When CaZrPt2Sn (I-4m2) is calculated with PBEsol, the volume per atom is 21.6 Å3/atom.

When NaScBi2O6 (R3) (+1.5% biaxial strain in the (0001) plane) is calculated with MACE-MPA-0 (machine-learned potential), the volume per atom is 14.8 Å3/atom.

When ZnPd2Cu (Fm-3m) is calculated with HSE06, the volume per atom is 13.8 Å3/atom.

We ran r2SCAN+rVV10 on Al3AsSb2 (I-4m2) (-1.5% uniaxial strain along [001]) and found that its volume per atom is 26.9 Å3/atom.

We ran vdW-DF on delta-AuSn (-1.2% biaxial strain in the (0001) plane) and found that its volume per atom is 25.8 Å3/atom. Experiment gives unstrained AuSn (P63/mmc) a volume of 22.35 Å³/atom (diffraction).

We ran PBEsol on Tl2HSBr (P2_1/m) (+2% uniaxial strain along [100]) and found that its volume per atom is 25.5 Å3/atom.

When K2Bi2O5 (P1) is calculated with WC, the volume per atom is 19.9 Å3/atom.

When Ir2Ni (Immm) is calculated with r2SCAN, the volume per atom is 13.0 Å3/atom.

When Zr4PdPtSi4 (C2/m) is calculated with HSE12, the volume per atom is 16.8 Å3/atom.

We ran HISS on Au3NbS3Te (R3m) and found that its volume per atom is 27.1 Å3/atom.

We ran PBEsol on MgCd3STe3 (Pm) and found that its volume per atom is 31.3 Å3/atom.

We ran r2SCAN on Mg3Cd3Zn2O8 (P4mm) and found that its volume per atom is 11.0 Å3/atom.

When PdNiGe (P4/nmm) is calculated with PET-OMAD-S (machine-learned potential), the volume per atom is 13.3 Å3/atom.

We ran HSE06+D3(BJ) on PtPdSe4 (C2/m) and found that its volume per atom is 18.8 Å3/atom.

When Ba2ScTiO6 (Fm-3m) is calculated with PBEsol, the volume per atom is 13.4 Å3/atom.

We ran HSE06 on BaLaPd2P2 (P-3m1) (at 6 GPa) and found that its volume per atom is 21.2 Å3/atom.

When LiScNiSi (F-43m) is calculated with r2SCAN, the volume per atom is 13.1 Å3/atom.

When MgPb3Sn2Te6 (C2/m) (at 4 GPa) is calculated with r2SCAN+rVV10, the volume per atom is 29.7 Å3/atom.

When MoWAu8 (Cmmm) is calculated with PET-MAD-S 1.6 (machine-learned potential), the volume per atom is 17.3 Å3/atom.

We ran r2SCAN-L on Ba2Pd (I4/mmm) and found that its volume per atom is 40.3 Å3/atom.

When AgCuIn2SeSTe2 (P1) is calculated with r2SCAN0, the volume per atom is 27.9 Å3/atom.

When Ti2B (R3m) is calculated with r2SCAN+SOC, the volume per atom is 13.3 Å3/atom.

We ran r2SCAN on ScZrMn4 (F-43m) (remark: doubtful: the cells may be in different spin or electronic states, so their differences needn't come from the stated change) and found that its volume per atom is 17.6 Å3/atom.

When Ga3As2Sb (Pmn2_1) is calculated with PBEsol, the volume per atom is 24.6 Å3/atom.